La3CuGeO7 (P6_3, no. 173) by r2SCAN => static k value 21.0
NH4SnCl3 (Pnma, no. 62) by HSE06 => theoretical minimum direct band gap 4.18 eV
MoO3 (molybdic oxide) (Ima2, no. 46) by r2SCAN+rVV10 => heat of formation -2.07 eV/atom [lab value: MoO3 (Pnma): formation enthalpy -756 kJ/mol (298 K)]
NiAs-type cobalt monoantimonide by PBEsol => heat of formation -0.21 eV/atom [lab value: formation enthalpy -0.2031 eV/atom (powder, 298 K, high-temperature direct synthesis calorimetry)]
P-copper tungsten sulfide by HSE06 => theoretical minimum direct band gap 2.67 eV
HfCo2Si2 (I4/mmm, no. 139) by r2SCAN => heat of formation -0.69 eV/atom
Ti2N2Se (Immm, no. 71) by HSE06 => theoretical E_gap 0.65 eV
ordered K0.5Na1.5BeI4 (Pmc2_1, no. 26) by r2SCAN+rVV10 => net magnetic moment μ 0.00 μB/atom
Rb4(N3)3I (Im-3, no. 204) by r2SCAN+rVV10 => heat of formation -0.45 eV/atom
post-perovskite CaTiO3 (Cmcm) by HSE06 => net magnetic moment μ 0.00 μB/atom
beta-gold monoselenide by r2SCAN+rVV10 => theoretical density 9.78 g/cm³, energy above the convex hull of competing phases -55 meV per atom, atomisation energy per atom 3.35 eV/atom
CaGeAsBr3 (P3m1, no. 156) by HSE06 => theoretical minimum direct band gap 1.79 eV
Na3AuO (Pm-3m, no. 221) by r2SCAN => effective hole mass mh* along the direction of largest mass 1.30 m₀, VB1–VB2 splitting at the VBM 0.31 eV, minimum energy separation to the next conduction band for states near the CBM 3.98 eV, smallest energy separation to the next band among states near the valence band maximum 0.22 eV, heavier-carrier mean m* 1.30 m₀
scheelite-type potassium tetraoxotechnetate(VII) (I4_1/a, no. 88) by DD-r2SCANH with spin-orbit coupling => excess of the smallest direct bandgap over the fundamental bandgap at the DD-r2SCANH level 0.00 eV
BaNi2Ge (R-3m, no. 166) by phonons alone in r2SCAN, at 300 K => electron MFP at 300 K from r²SCAN 5.7 nm
Cs2TlAsI6 (C2/m, no. 12) by r2SCAN+rVV10 => theoretical E_gap 0.91 eV
CuSi2I3 (P-3m1, no. 164) by derived from a calculation of effective masses (r2SCAN on HSE06+D3's structure, without spin-orbit coupling) => mean intralayer effective mass of holes with the r²SCAN functional 1.33 m₀
Ba2NBr (R-3m, no. 166) by r2SCAN+rVV10 => highest value of the Brillouin figure n⁷p²/(ρv) 578.5 10⁻⁹ m² s/kg, orientation-averaged dn/dp 11.94 10⁻³ per GPa, largest stress-optical coefficient 48.3 per TPa, maximum acousto-optic figure of merit M2 for longitudinal waves 13.29 10⁻¹⁵ s³/kg
La3NiCl3 (Pm-3m, no. 221) by r2SCAN+rVV10 => theoretical density 4.84 g/cm³, atomisation energy per atom 4.80 eV/atom, density of states at the Fermi energy 1.146 per eV per atom
LiBaSnGe (Cmcm, no. 63) by PBEsol => intrinsic resistivity at 300 K 41.7 μΩ cm
K2Sn2O3 (I2_13, no. 199) by r2SCAN => theoretical density 4.13 g/cm³, energy above the convex hull of competing phases -56 meV per atom, atomisation energy per atom 3.98 eV/atom [lab value: K2Sn2O3 (rhombohedral, R-3m): density 3.98 g/cm³]
monoclinic germanium monophosphide (C2/m, no. 12) by HSE06 => theoretical E_gap 1.11 eV [lab value: band gap 0.9 eV]
RbKNiP2 (Cmcm, no. 63) by r2SCAN => theoretical density 3.23 g/cm³, energy above the convex hull of competing phases -12 meV per atom, atomisation energy per atom 3.19 eV/atom
ScSe (P63/mmc) by PBEsol => resistivity of a square wire of width 8 nm at 300 K 37.0 μΩ cm